Calculated properties

crystal; space group; case; theory; remark; result; measured
LaCoSi₂; Cmcm; in the unit cell of LaCoGe₂; r²SCAN; -; "mean distance to the nearest neighbour 2.547 Å; mean distance from the Si site to its first shell of neighbours 2.393 Å"; -
ordered PbMgS₀.₅Se₁.₅; P4mm; at a pressure of 3 GPa; mTASK; -; calculated smallest direct gap 2.042 eV; -
Ta₅VPt₂; P4̄m2; antiferromagnetic order between adjacent (100) planes; TM; -; magnetic moment 0.00 μB/atom; -
C₁₄H₁₆Ag₂N₆O₈; P1̄; at a pressure of 2 GPa; GW (G₀W₀@r2SCAN); -; calculated smallest direct gap 5.017 eV; -
Ba₂CoKN; P4/mmm; -; r²SCAN; -; "density of states within about 0.2 eV of the Fermi level 0.657 states/eV per atom; elastic constant C11 57.55 GPa; elastic constant C12 6.55 GPa; elastic constant C13 17.87 GPa; elastic constant C33 156.7 GPa; elastic constant C44 15.60 GPa"; -
Fe₃As₂O₈; P1̄; -; HSE; -; "density 4.423 g/cm³; mean distance to the nearest neighbour 1.750 Å; lattice constant a 5.207 Å; lattice constant b 5.409 Å; lattice constant c 6.776 Å; mean distance from the Fe site to its 4 nearest neighbours 2.060 Å"; -
TiReTe₄; Pmmn; -; TM; doubtful: it includes the strain energy of another functional's geometry; formation energy -0.35 eV/atom; -
A15 trimolybdenum silicide; Pm3̄n; biaxially strained by -3% in the (001) plane; GGA-PBEsol; -; volume 13.8 Å³/atom; unstrained Mo3Si (Pm-3n): volume = 14.61 Å³/atom (diffraction)